- Na2NiO2 (Immm), -1.5% biaxial strain in the (100) plane, other dimensions held: r²SCAN hole effective mass m_h* harmonically averaged over directions 3.397 m_0, E(ε) − E(0) 3.531 meV per atom, average in-plane normal stress (+ tensile, − compressive) -3.207 GPa
- AgCo (P4/mmm): SevenNet-l3i5 (machine-learned potential) mean atomic volume 15 Å³ per atom
- C6H4N2Se (P21/c): r²SCAN+D3(BJ) mean atomic volume 12 Å³ per atom; vs experiment: volume = 12.63 Å³/atom (291 K, diffraction)
- AuCu2Li (I-4m2), +2.4% biaxial strain in the (110) plane: r²SCAN lattice strain Δd/d_0 of the (110) planes -1.554 %